PET-OMat-S (machine-learned potential) gives titanium dioxide (TiO2) (P6222) (in the unit cell of GeO2) a lowest zone-center optical phonon frequency (negative if imaginary) of -199.3 cm^-1. LDA (VWN) predicts that 3R-MoSe2 (R3m) (+1.5% biaxial strain in the (0001) plane, other dimensions held) has a directionally averaged hole effective mass (harmonic mean) of 0.806 m_0. As measured, MoSe2 (P63/mmc) has a hole mass of 0.6 m_e (monolayer, 80 K, micro-ARPES). DFT (PBEsol) gives the Ce-In compound Ce3In (Pm-3m) (under biaxial strain of +1.5% in the (110) plane) a mean atomic volume of 26.5 Å3/atom. PBE0 predicts that Sr4GeBr4 (P-43m) has a theoretical minimum direct band gap of 1.275 eV. PBE+D3(BJ) predicts that SnZnO2 (P4mm) (remark: doubtful) has a directionally averaged hole effective mass (harmonic mean) of 1.013 m_0. GW (G0W0@PBE) predicts that GeSi3 (Imm2) has a theoretical minimum direct band gap of 1.095 eV. PET-OMAD-S (machine-learned potential) predicts that high tridymite (silica) (under biaxial strain of -1% in the (11-20) plane) has a mean atomic volume of 17.0 Å3/atom. Experimentally, unstrained SiO2 (P63/mmc) has a volume of 15.23 Å³/atom (diffraction). MACE-MPA-0 (machine-learned potential) gives the titanium vanadium ruthenium oxide TiV2RuO6 (R3) a lowest zone-center optical phonon frequency (negative if imaginary) of 160.8 cm^-1.